Simulation summary

At the r2SCAN level, B1 Ce1 Co4 (space group P6/mmm, hexagonal) (without spin polarization) shows an atomic volume of 11.9 Å³/atom. When B1 Ce1 Co4 (P6/mmm) is measured, the volume is 12.53 Å³/atom (diffraction).
At the r2SCAN level, C2 In1 K1 N4 (space group R-3m, rhombohedral) shows an atomic volume of 14.5 Å³/atom.
At the r2SCAN level, H3AsO4 (space group P21) shows an atomic volume of 10.5 Å³/atom.
According to vdW-DF3-opt2, tantalum oxide dichloride (space group C2/m, monoclinic) has an atomic volume of 19.9 Å³/atom.
At the r2SCAN level, Bi3 Mn4 Sb1 (space group P6_3/mmc, hexagonal) shows an atomic volume of 23.7 Å³/atom.
According to r2SCAN, Br2 C1 La2 (space group R-3m, rhombohedral) has an atomic volume of 29.3 Å³/atom.
According to r2SCAN+rVV10, Cs2KBiCl6 (space group P42/m) has an atomic volume of 31.7 Å³/atom.
At the r2SCAN0 level, magnesium metasilicate post-perovskite shows an atomic volume of 7.9 Å³/atom. When MgSiO3 (Pbca) is measured, the volume is 10.42 Å³/atom (diffraction).
According to r2SCAN, Cu2 Na1 O4 Si1 (space group I-42m, tetragonal) has an atomic volume of 10.7 Å³/atom.
At the r2SCAN+U level, AlCrTaO6 (space group P42nm) shows an atomic volume of 10.0 Å³/atom.
According to r2SCAN+rVV10, cesium triiodide (space group R-3m, rhombohedral) has an atomic volume of 45.5 Å³/atom. In experiments on CsI3 (Pnma), the volume is 47.45 Å³/atom (diffraction).
At the r2SCAN level, Th3MgRh2Pb3 (space group P63mc) shows an atomic volume of 26.7 Å³/atom.
At the r2SCAN level, Cu1 O6 Pt1 Sr2 (space group I4/m, tetragonal) shows an atomic volume of 12.1 Å³/atom.
At the PBE level, PbF2 (space group Cmcm) shows an atomic volume of 17.6 Å³/atom. Measurements on PbF2 (Fm-3m) find a volume of 18.02 Å³/atom (diffraction).
At the r2SCAN+U level, Cl6 Mn2 Zn1 (space group P4_2/mnm, tetragonal) shows an atomic volume of 22.3 Å³/atom.
According to r2SCAN, inverse trirutile Cr2TeO6 has an atomic volume of 10.4 Å³/atom. Experiment gives it a volume of 10.35 Å³/atom (diffraction).
According to r2SCAN, potassium trifluoroberyllate (space group Pm-3m, cubic) has an atomic volume of 10.0 Å³/atom.
According to PBE, O2 Se1 Sm2 (space group P-3m1, trigonal) has an atomic volume of 18.9 Å³/atom. When it is measured, the volume is 18.36 Å³/atom (diffraction).
At the HSE06 level, Li2 Na1 Nb1 O4 (space group Pmn2_1, orthorhombic) shows an atomic volume of 12.6 Å³/atom.
At the r2SCAN+U level, LiFe2TaO6 (space group Fdd2) shows an atomic volume of 10.9 Å³/atom.
At the r2SCAN+U+rVV10 level, perovskite neodymium manganite shows an atomic volume of 11.9 Å³/atom. As measured, it has a volume of 11.90 Å³/atom (diffraction).
According to r2SCAN+rVV10, Cs3 Fe1 O3 (space group P6_3/m, hexagonal) has an atomic volume of 26.2 Å³/atom.
At the rev-vdW-DF2 level, caesium selenide (space group P-3m1, trigonal) shows an atomic volume of 47.3 Å³/atom.
According to r2SCAN+U, Co1 Cs3 O5 (space group C2/m, monoclinic) has an atomic volume of 22.4 Å³/atom.